First-principles data

Formula & Symmetry & Case & Method & Remark & Computed E_gap [eV] & experimental value \\
\hline
CsNaSn2Sb2 & P-3m1 & - & WC & - & 0.00 & - \\
SrAgZn2Ga & Imm2 & on the lattice of SrMgZn2Ga & HISS & - & 0.00 & - \\
BeZn2CdS4 (beryllium zinc cadmium sulfide) & #111 & - & TASK & - & 3.85 & - \\
Pt2BrCl5I2 & #8 & - & HSE06+D3(BJ) & doubtful & 1.35 & - \\
Pb4Zr3O10 & I4/mmm & - & HSE & - & 3.13 & - \\
LiLuC (lithium lutetium carbide) & #216 & - & TASK & - & 1.35 & - \\
NaCuAl2Se4 (sodium copper aluminum selenide) & #82 & - & LC-ωPBE & - & 7.62 & - \\
Zn2HgSeTe2 & #44 & +1% uniaxial deformation along [010] & HISS & - & 1.41 & - \\
Zr3PtAl3Ge2 (zirconium platinum aluminum germanide) & #189 & - & HSE & - & 0.00 & - \\
Hf2Mg2GeO8 & #5 & - & HSE & - & 5.31 & - \\
Rb2AuH5 (rubidium gold hydride) & #107 & - & PBEsol+D3(BJ) & - & 1.50 & - \\
SnPbSSe & #160 & +0.8% uniaxial deformation along [1-100] & HSE & - & 0.39 & - \\
CuAu-I-type MnPt & - & - & HSE & - & 0.00 & band gap 0 eV (metallic, no gap) \\
CaGeO & #129 & - & HSE & - & 0.00 & - \\
SiO2 & #155 & under 20 GPa & OFR2 & - & 4.64 & SiO2 (phase not stated) at ambient pressure: band gap 8.95 eV \\
In3AlSb4 & Pm & on the lattice of Ga3AlSb4 & HISS & - & 1.36 & - \\